{"formula": "Ba2LaNbO6", "sg": "P4/mmm", "xc": "PBEsol", "atomic volume [Å^3/atom]": 16.4, "measured": "Ba2LaNbO6 (C2/m): volume 16.10 Å³/atom (diffraction)"}
{"formula": "LiFeS2", "sg": "P-3m1, #164", "xc": "SevenNet-0 (machine-learned potential)", "atomic volume [Å^3/atom]": 14.4}
{"formula": "Ba2ZrTiO6", "sg": "P4/mmm", "case": "+1.2% uniaxial strain along [110]", "xc": "PBE", "atomic volume [Å^3/atom]": 14.2}
{"formula": "PbZn4Se5", "sg": "I4/mmm", "case": "at 6 GPa", "xc": "MACE-MPA-0 (machine-learned potential)", "atomic volume [Å^3/atom]": 20.0}
{"formula": "Mn3FeGe4", "sg": "R3, #146", "case": "under an applied pressure of 2 GPa", "xc": "MACE-MPA-0 (machine-learned potential)", "atomic volume [Å^3/atom]": 13.1}
{"formula": "LaLuO3", "sg": "P3m1", "case": "+1.2% biaxial strain in the (0001) plane", "xc": "PBE+D3(BJ)", "atomic volume [Å^3/atom]": 14.4}
{"formula": "wurtzite zinc oxide", "case": "under an applied pressure of 4 GPa", "xc": "PET-OMAD-S (machine-learned potential)", "atomic volume [Å^3/atom]": 11.5, "measured": "ZnO (P63mc) at ambient pressure: volume 11.90 Å³/atom (293 K, diffraction)"}
{"formula": "cubic potassium cadmium fluoride", "sg": "Pm-3m, #221", "case": "under an applied pressure of 1.5 GPa", "xc": "r2SCAN", "atomic volume [Å^3/atom]": 16.7, "measured": "KCdF3 (Pnma) at ambient pressure: volume 16.13 Å³/atom (diffraction)"}
{"formula": "FePtNi6", "sg": "Cmcm", "case": "+0.75% biaxial strain in the (010) plane", "xc": "EAM (force field)", "atomic volume [Å^3/atom]": 11.2}
{"formula": "SnZnO2", "sg": "P4mm", "xc": "LDA", "atomic volume [Å^3/atom]": 16.1}
{"formula": "In5Sb4Bi", "sg": "R3m, #160", "xc": "PBEsol", "atomic volume [Å^3/atom]": 35.3}
{"formula": "Pb2HfNbO6", "sg": "Pmm2, #25", "xc": "SevenNet-0 (machine-learned potential)", "atomic volume [Å^3/atom]": 14.3}
{"formula": "BST50", "sg": "Amm2, #38", "xc": "PBE", "atomic volume [Å^3/atom]": 12.9}
{"formula": "Li2TaNbSe6", "sg": "P4/m, #83", "xc": "PBEsol", "atomic volume [Å^3/atom]": 22.3}
{"formula": "ZrGe2SiO8", "sg": "Pmmm, #47", "xc": "PBE", "atomic volume [Å^3/atom]": 10.3}
{"formula": "TaMoSe2Te2", "sg": "P-6m2, #187", "xc": "PBE+D3(BJ)", "atomic volume [Å^3/atom]": 22.3}